{"compound": "double perovskite Ca3WO6", "system": "(100) biaxial strain, ε = +1.2%", "method": "r²SCAN", "remark": "without LO-TO splitting", "ω_max(Γ) [1/cm]": 802, "experiment": "unstrained Ca3WO6 (P21/c): highest zone-centre phonon 810 cm⁻¹ (polycrystal, Raman)"}
{"compound": "Hg2Mg3S4Se", "space_group": "R3m", "method": "PBEsol", "remark": "without LO-TO splitting", "ω_max(Γ) [1/cm]": 360}
{"compound": "Ta5Mo", "space_group": "Cmmm", "method": "PET-OMAD-S (machine-learned potential)", "remark": "without LO-TO splitting", "ω_max(Γ) [1/cm]": 207}
{"compound": "In2SnBi2", "space_group": "C2/m", "system": "(100) biaxial strain, ε = +0.5%", "method": "r²SCAN", "remark": "without LO-TO splitting", "ω_max(Γ) [1/cm]": 112}
{"compound": "Al4P3As", "space_group": "R-3m", "method": "MACE-MPA-0 (machine-learned potential)", "remark": "without LO-TO splitting", "ω_max(Γ) [1/cm]": 288}
{"compound": "Cd2Sn2S3Te", "space_group": "Amm2", "method": "r2SCAN+rVV10", "remark": "doubtful: it relaxed to a cell whose proportions differ from the given one's by over 8%; without LO-TO splitting", "ω_max(Γ) [1/cm]": 276}
{"compound": "Lu2BiAsO8", "space_group": "C2", "system": "on the lattice of Lu2BiSbO8", "method": "PBEsol", "remark": "without LO-TO splitting", "ω_max(Γ) [1/cm]": 773}
{"compound": "TbRu2B2", "space_group": "I4/mmm", "method": "r²SCAN", "remark": "without LO-TO splitting", "ω_max(Γ) [1/cm]": 579}
{"compound": "NaCl-type SrO", "method": "r²SCAN", "remark": "without LO-TO splitting", "ω_max(Γ) [1/cm]": 214, "experiment": "highest zone-centre phonon 224.2 cm⁻¹ (TO mode)"}
{"compound": "KAgF6", "space_group": "R-3m", "method": "r2SCAN+D4", "remark": "without LO-TO splitting", "ω_max(Γ) [1/cm]": 630}
{"compound": "As4Se5", "space_group": "P21/m", "system": "same cell size and shape as As4S5", "method": "r2SCAN+D3(BJ)", "remark": "without LO-TO splitting", "ω_max(Γ) [1/cm]": 260}
{"compound": "Ag2SnSeTe2", "space_group": "Cmc21", "method": "PET-OMat-S (machine-learned potential)", "remark": "without LO-TO splitting", "ω_max(Γ) [1/cm]": 184}
{"compound": "Ir2NiAu2", "space_group": "R-3m", "system": "on the lattice of Ir2Cu2Ni", "method": "PET-OMat-S (machine-learned potential)", "remark": "without LO-TO splitting", "ω_max(Γ) [1/cm]": 340}
{"compound": "MoRuNi2", "space_group": "I-4m2", "method": "MACE-MPA-0 (machine-learned potential)", "remark": "without LO-TO splitting", "ω_max(Γ) [1/cm]": 203}
{"compound": "Ga2NAs", "space_group": "P-4m2", "method": "PBEsol", "remark": "without LO-TO splitting", "ω_max(Γ) [1/cm]": 502}
{"compound": "TaPd", "space_group": "P4/nmm", "system": "uniaxial [100] strain of +1.6%, laterally clamped", "method": "r²SCAN", "remark": "without LO-TO splitting", "ω_max(Γ) [1/cm]": 191}
{"compound": "La2PtGa3", "space_group": "Imm2", "method": "PET-OMAD-S (machine-learned potential)", "remark": "without LO-TO splitting", "ω_max(Γ) [1/cm]": 230}
{"compound": "TiV2Ru", "space_group": "F-43m", "system": "at 3 GPa", "method": "PET-MAD-S 1.6 (machine-learned potential)", "remark": "without LO-TO splitting", "ω_max(Γ) [1/cm]": 281}
{"compound": "Ba3OTe2", "space_group": "P-3m1", "method": "SevenNet-0 (machine-learned potential)", "remark": "without LO-TO splitting", "ω_max(Γ) [1/cm]": 193}
{"compound": "C49 TiSi2", "space_group": "Cmcm", "system": "-1% biaxial strain in the (100) plane", "method": "PBEsol", "remark": "without LO-TO splitting", "ω_max(Γ) [1/cm]": 474}
{"compound": "MoAlB4", "space_group": "P6/mmm", "method": "PET-OMat-S (machine-learned potential)", "remark": "without LO-TO splitting", "ω_max(Γ) [1/cm]": 940}
{"compound": "NbCoPd", "space_group": "Imm2", "method": "WC", "remark": "without LO-TO splitting", "ω_max(Γ) [1/cm]": 237}
{"compound": "Ga4NP2As", "space_group": "R3m", "system": "under 6 GPa pressure", "method": "r²SCAN", "remark": "without LO-TO splitting", "ω_max(Γ) [1/cm]": 613}
{"compound": "YScGa2N4", "space_group": "P4/mmm", "system": "same cell size and shape as YScIn2N4", "method": "PET-OMat-S (machine-learned potential)", "remark": "without LO-TO splitting", "ω_max(Γ) [1/cm]": 482}